{"formula": "tetragonal Cu4 K1 Se3", "sg": "P4/mmm, tetragonal", "xc": "r²SCAN+rVV10", "least plasma energy over polarisations [eV]": 1.32, "share of sunlight that a flat surface absorbs [%]": 71, "plasmonic quality −ε1/ε2 at 633 nm": 0.00, "reflectance at 633 nm [%]": 19}
{"formula": "cubic Al4 S4 Sn1", "sg": "Pa-3, cubic", "xc": "r²SCAN", "density [g/cm³]": 2.88, "energy above competing phases [meV/atom]": -26, "cohesive energy [eV/atom]": 4.22}
{"formula": "Nb2InSb3", "sg": "P-4m2", "xc": "r²SCAN", "formation energy [eV/atom]": -0.17}
{"formula": "monoclinic Be1 Br1 N3", "sg": "C2/m, monoclinic", "xc": "r²SCAN+rVV10", "density [g/cm³]": 2.44, "energy above competing phases [meV/atom]": 315, "cohesive energy [eV/atom]": 4.21}
{"formula": "cubic C7 Nb8", "sg": "P4332, cubic", "xc": "r²SCAN", "width of the hyperbolic range of photon energy [eV]": 0.00, "chroma C*": 8, "lightness L*": 80, "redness a*": 0.00, "yellowness b*": 8, "least plasma energy over polarisations [eV]": 3.74}
{"formula": "triclinic Cl6 Pt1 S2", "sg": "P-1, triclinic", "xc": "the Bethe-Salpeter equation (on r²SCAN's bands)", "total oscillator strength of the first bright exciton [per nm³]": 0.17, "height of the lowest singlet exciton above the lowest triplet [meV]": 424.5, "binding energy of the lowest singlet exciton by the Bethe-Salpeter equation [eV]": 0.854, "height of the first bright exciton above the lowest singlet [meV]": 64}
{"formula": "β-disodium disulfide", "sg": "P63/mmc, hexagonal", "xc": "r²SCAN+rVV10", "volume [Å³/atom]": 21.4, "lab value": "NaS (R-3m): volume = 26.23 Å³/atom (diffraction)"}
{"formula": "rhombohedral Br2 Cu1 Sb1 Sr2", "sg": "R3m, rhombohedral", "xc": "r²SCAN+rVV10", "net magnetic moment [μB/atom]": 0.00}
{"formula": "trigonal As2 K1 Na1 Zn2", "sg": "P-3m1, trigonal", "xc": "r²SCAN", "highest vibration at Γ, without the longitudinal shift [cm⁻¹]": 248, "frequency of the strongest Raman line [cm⁻¹]": 248, "scattering efficiency of the strongest Raman line above 50 cm⁻¹ [10⁻⁹ per cm and steradian]": 5128.0, "scattering efficiency of all the Raman lines above 50 cm⁻¹, longitudinal ones aside [10⁻⁹ per cm and steradian]": 5709.8, "share of the strongest Raman line in the spectrum's area [%]": 90}
{"formula": "orthorhombic ThTe3 (thorium tritelluride)", "sg": "Cmcm, orthorhombic", "xc": "r²SCAN+rVV10", "volume [Å³/atom]": 31.9}
{"formula": "orthorhombic Br2 Cl1 Cu1 Li2", "sg": "Cmc21, orthorhombic", "xc": "HSE06", "calculated band gap [eV]": 3.45}
{"formula": "Na4ZnPCl3", "sg": "P63/mmc", "xc": "r²SCAN+rVV10 with independent particles and HSE06's gap, at 589 nm", "birefringence at 589 nm, if that lies below the direct gap": 0.407, "refractive index at 589 nm, if that lies below the direct gap": 2.12}
{"formula": "monoclinic NaOH (caustic soda)", "sg": "P21/c, monoclinic", "xc": "r²SCAN+rVV10", "formation energy [eV/atom]": -1.47, "lab value": "NaOH (rhombic, Cmcm): formation enthalpy = -425 kJ/mol (298 K)"}
{"formula": "MgCl2", "sg": "Pnma", "xc": "r²SCAN+rVV10", "net magnetic moment [μB/atom]": 0.00}
{"formula": "tetragonal I1 Se2 Tl5", "sg": "I4/mcm, tetragonal", "xc": "r²SCAN+rVV10", "density [g/cm³]": 8.54, "energy above competing phases [meV/atom]": -10, "cohesive energy [eV/atom]": 2.84}
{"formula": "orthorhombic Ga1 Zn1 Zr1", "sg": "Cmmm, orthorhombic", "xc": "GGA-PBEsol", "phonon-limited resistivity at 300 K along the best direction [μΩ cm]": 16.95, "ratio of the highest to the lowest resistivity by direction": 2.32, "phonon-limited resistivity at 77 K by Ziman's formula [μΩ cm]": 4.27, "rise of the phonon-limited resistivity with temperature at 300 K [% per K]": 0.36, "Drude lifetime of the electrons at 300 K [fs]": 12.9, "plasma energy in PBEsol [eV]": 3.81}
{"formula": "Li4Mg2ON2", "sg": "R3m", "xc": "r²SCAN+rVV10", "volume [Å³/atom]": 10.8}
{"formula": "rhombohedral Al3 Li4 Zn1", "sg": "R3m, rhombohedral", "xc": "r²SCAN", "density [g/cm³]": 2.37, "energy above competing phases [meV/atom]": -15, "cohesive energy [eV/atom]": 2.55, "states at Fermi level [per eV per atom]": 0.18}
{"formula": "LiNbCl6", "sg": "R-3", "case": "temperature: 300, bands: hse06, carriers: holes, doping: 19", "xc": "derived from HSE06 and from r²SCAN's bands fitted to HSE06's (with spin-orbit coupling)", "calculated band gap with spin-orbit coupling [eV]": 3.09}
{"formula": "pyrochlore yttrium dititanate", "xc": "an independent-particle absorption spectrum (r²SCAN, shifted to HSE06's gap)", "birefringence at 589 nm": 0.000, "refractive index at 589 nm": 2.25, "calculated height of the onset of absorption above the band gap [eV]": 0.03, "lab value": "refractive index = 2.34 (quoted bulk value)"}
{"formula": "orthorhombic H1 S1 Tl1", "sg": "Cmc21, orthorhombic", "xc": "HSE06+D3", "calculated least direct gap [eV]": 2.41, "density [g/cm³]": 6.17, "energy above competing phases [meV/atom]": 40}
{"formula": "tetragonal H5 K2 Pt1", "sg": "P4/mmm, tetragonal", "xc": "r²SCAN+rVV10", "formation energy [eV/atom]": -0.43}
{"formula": "AcB6", "sg": "Pm-3m", "xc": "GGA-PBEsol", "volume [Å³/atom]": 10.4}
{"formula": "beta-tellurium(IV) oxide", "sg": "Pbca, orthorhombic", "xc": "HSE06", "calculated band gap [eV]": 3.33, "lab value": "optical gap = 3.7 eV (optical absorption)"}